How well do first-principles methods describe CH6N8O5 (P21/m)?

Volume
- calculated, r2SCAN+rVV10: 9.48 Å³/atom
- lab: 9.95 Å³/atom (100 K, diffraction)